How well do first-principles methods describe HoNi4B (P6/mmm)?

Lattice constant a: experiment: 4.967 Å (295 K, powder XRD); 4.975 Å (298 K); 4.97 Å (300 K, diffraction) | calculated: PBE 4.95 Å
Volume: experiment: 12.37 Å³/atom (300 K, diffraction) | calculated: r²SCAN 12 Å³/atom; PBE 12.27 Å³/atom
Lattice constant c: experiment: 6.942 Å (polycrystal, 300 K, powder X-ray diffraction); 6.937 Å (298 K); 6.947 Å (298 K) | calculated: PBE 6.939 Å